DFT results

HSE06 hybrid DFT run on Hf2Ir (I4/mmm) (remark: without LO-TO splitting) finished: highest zone-center phonon frequency = 189 cm-1
HSE06 hybrid DFT run on VWIrPt (Pmmm) (remark: without LO-TO splitting) finished: highest zone-center phonon frequency = 236 cm-1
DFT (PBEsol) run on α-Zn2V2O7, applied [010]–[100] shear of +2.25% (remark: without LO-TO splitting) finished: highest zone-center phonon frequency = 964 cm-1
r2SCAN meta-GGA run on Tl3BiSe4 (I4/mmm) (remark: without LO-TO splitting) finished: highest zone-center phonon frequency = 125 cm-1
DFT (PBEsol) run on Ir4NiSi2 (R-3m), +1.5% isotropic strain within the (0001) plane (remark: without LO-TO splitting) finished: highest zone-center phonon frequency = 376 cm-1
DFT (PBEsol) run on Ti2Si3 (P63/mmc) (remark: without LO-TO splitting) finished: highest zone-center phonon frequency = 425 cm-1
HSE06 hybrid DFT run on YTi2 (R-3m) (remark: without LO-TO splitting) finished: highest zone-center phonon frequency = 286 cm-1
rVV10 run on 2H-WSe2, +1.5% isotropic strain within the (0001) plane (remark: without LO-TO splitting) finished: highest zone-center phonon frequency = 284 cm-1; vs lab value: unstrained WSe2 (P63/mmc): highest zone-centre phonon 310 cm⁻¹ (resonant Raman scattering)